DFT results

Compound; Symmetry; System; Method; Volume per atom [Å^3/atom]; experiment
luzonite-type Ga0.75In0.25P; #215; -; PET-OMAD-S (machine-learned potential); 21.4; -
rock salt calcium monosulfide; -; +1.2% biaxial strain in the (111) plane; PET-OMat-S (machine-learned potential); 23.7; unstrained CaS (Fm-3m): volume = 23.03 Å³/atom (diffraction)
cubic gallium mononitride; -; -; SevenNet-0+D3(BJ) (machine-learned potential); 11.5; GaN (P63mc): volume = 11.52 Å³/atom (diffraction)
BaSrPd4As4; #12; -; GGA-PBE; 21.1; -
sodium ferrite (NaFeO2); #12; +2% biaxial strain in the (001) plane; GGA-PBEsol; 10.7; unstrained NaFeO2 (Pna21): volume = 13.60 Å³/atom (diffraction)
Cs5NaSe3; #189; -; PET-MAD-S 1.6 (machine-learned potential); 45.3; -
CuAl3; #139; -; PET-OMat-S (machine-learned potential); 15.1; -
Ti4MoC2N3; #160; -; GGA-PBEsol; 9.6; -
KFeZr2O6; #123; -; CHGNet 0.3.0 (machine-learned potential); 13.8; -
NaTaS3; #160; at 2 GPa; r²SCAN; 22.3; -
WMo6; Fmmm; -1% biaxial strain in the (010) plane; PET-MAD-S 1.6 (machine-learned potential); 15.6; -
Ni3Cu4; #139; -; EAM (force field); 11.4; -